Simulation summary

revPBE run on ordered Cs0.5Na0.5F [R-3m] finished: conduction-band effective mass = 0.47 m_e
GGA-PBE run on MnPSe3 [C2/m], fixed MnPS3 cell finished: density of states N(E) averaged over approximately E_F ± 0.2 eV = 0.375 states/eV per atom, spin polarization around the Fermi energy = 63.95 %, maximum atom-resolved spin moment = 4.188 Bohr magnetons; vs experimental value: unstrained MnPSe3 (R-3): ordered moment 3.6 μB (for Mn, 1.5 K, neutron powder diffraction)
PET-OMat-S (machine-learned potential) run on W3MoGeSi7 [Imm2] finished: bulk modulus = 205 GPa
HSE06@PBE run on ordered Mo0.25W0.75Se2, atomically thin sheet, strained +2% along both in-plane axes finished: computed E_g (direct) = 1.723 eV
GGA-PBEsol run on InGa2N3 [I-4m2], -2% [001] uniaxial strain finished: atomic volume = 12.6 Å³ per atom
GGA-PBE run on Ba2YTaO6 [P4/mmm] finished: conduction-band effective mass = 0.61 m_e
rev-vdW-DF2 run on MnSnCl6 [R3], under biaxial strain of +1% in the (0001) plane finished: lattice parameter a = 6.385 Å, unit-cell parameter c = 17.44 Å, D_calc = 3.126 g/cc, mean nearest-neighbor separation = 2.484 Å, shortest Cl nearest-neighbour distance = 2.478 Å, distance from chlorine to the furthest atom in its first coordination sphere = 2.529 Å
MACE-MPA-0 (machine-learned potential) run on Hg6S5Se [P3m1] finished: atomic volume = 27.8 Å³ per atom
GGA-PBEsol run on Pb3ZnS4 [R-3m], at 0.5 GPa finished: lattice parameter a = 3.990 Å, unit-cell parameter c = 39.69 Å, D_calc = 7.422 g/cc, mean nearest-neighbor separation = 2.800 Å, shortest Pb nearest-neighbour distance = 2.905 Å, distance from lead to the furthest atom in its first coordination sphere = 2.931 Å
GGA-PBEsol run on SrBaZr2O6 [P4/mmm], +2.25% shear strain between [001] and [100] (remark: doubtful) finished: reciprocal of the direction-averaged inverse hole effective mass = 1.207 m_e
GGA-PBE run on AlBNSb [Pmm2] finished: formation energy per atom = 0.03 eV atom⁻¹
GGA-PBEsol run on Na3CaBiSe4 [P-43m] finished: Poisson's ratio (Voigt–Reuss–Hill average) = 0.411, v_L (polycrystal) = 3.334 km s⁻¹, polycrystalline transverse sound velocity = 1.293 km s⁻¹, Debye temperature Θ_D from the average sound velocity = 138.3 K
LDA run on Al4PAs2Sb [Pmm2], fixed Ga4PAs2Sb cell finished: computed E_g (direct) = 0.669 eV
rigid-ion Morse (force field) run on Ca2ZnO3 [Immm], under biaxial strain of +2.4% in the (001) plane finished: energy relative to the unstrained structure = 9.967 meV/atom, average of the two in-plane principal stresses (tension taken as positive) = 5.260 GPa
GGA-PBE run on ordered Mg0.25Zn0.75S [Amm2] finished: computed band gap = 2.17 eV; vs experimental value: Mg0.25Zn0.75S (alloy, P63mc): band gap 3.95 eV (film, 300 K, optical transmission)
MACE-MPA-0+D3(BJ) (machine-learned potential) run on gamma-Si3N4 [Fd-3m] finished: formation energy per atom = -1.20 eV atom⁻¹; vs experimental value: formation enthalpy -776 kJ/mol, or -1.149 eV/atom (powder, oxide melt drop solution calorimetry)
LDA run on FePd [R-3m], -2% biaxial strain in the (10-10) plane finished: density of states N(E) averaged over approximately E_F ± 0.2 eV = 0.812 states/eV per atom, mean Fermi velocity ⟨v_F⟩ = 3.990 10⁵ m/s, spin polarization around the Fermi energy = -65.70 %, maximum atom-resolved spin moment = 2.762 Bohr magnetons, energy relative to the unstrained structure = 12.09 meV/atom, average of the two in-plane principal stresses (tension taken as positive) = -7.614 GPa; vs experimental value: unstrained FePd (CuAuI type, P4/mmm): ordered moment 2.85 μB (for Fe)
r²SCAN run on Mg3CdO4 [Pm-3m], -0.5% biaxial strain in the (111) plane finished: conduction-band effective mass = 0.28 m_e
GGA-PBE run on TaSbO [C2/m] finished: density of states N(E) averaged over approximately E_F ± 0.4 eV = 0.476 states/eV per atom
GGA-PBE run on ordered Hf0.5Ti0.5O2 [Pc] finished: reciprocal of the direction-averaged inverse hole effective mass = 1.655 m_e
r2SCAN0 run on Sc5InN6 [C2/m] finished: computed band gap = 2.81 eV
PBE+U run on TiSiO4 [I-4] finished: bulk modulus = 8 GPa
GGA-PBEsol run on Na3PaF8 [I4/mmm], +1.2% [001] uniaxial strain finished: energy relative to the unstrained structure = 0.484 meV/atom, σ (uniaxial, tension positive) = 0.984 GPa
PET-OMat-S (machine-learned potential) run on rutile SnO2 finished: elastic tensor component C11 = -72.45 GPa, elastic tensor component C12 = 419.6 GPa, elastic tensor component C13 = 126.8 GPa, elastic tensor component C33 = 370.6 GPa, elastic tensor component C44 = 85.84 GPa; vs experimental value: C11 262 GPa (single crystal, ultrasonic pulse superposition), C12 177.2 GPa (cassiterite (rutile structure), 298 K), C13 155.5 GPa (cassiterite (rutile structure), 298 K), C33 449.6 GPa (single crystal), C44 103 GPa (single crystal, ultrasonic pulse superposition)